DFT results

Calculations on calcite-type ZnCO₃ (+2.25% isotropic strain within the (0001) plane) with HSE06@PBE yield a calculated bandgap energy of 5.79 eV. Calculations on GaS (No. 166) with GW (G0W0@PBE) yield a calculated bandgap energy of 2.40 eV. Experimentally, GaS (3-layer polytype, R-3m) has a band gap of 2.55 eV (film, room-temperature photoluminescence). With r2SCAN, we obtain for hexagonal WO₃ (No. 191) a calculated bandgap energy of 0.95 eV. Experimentally, WO3 (P6/mmm) has a band gap of 2.81 eV (nanostructure, UV-vis diffuse reflectance). Calculations on InGa₃Se₂S₂ (No. 156) with r2SCAN+D3(BJ) yield a calculated bandgap energy of 1.40 eV.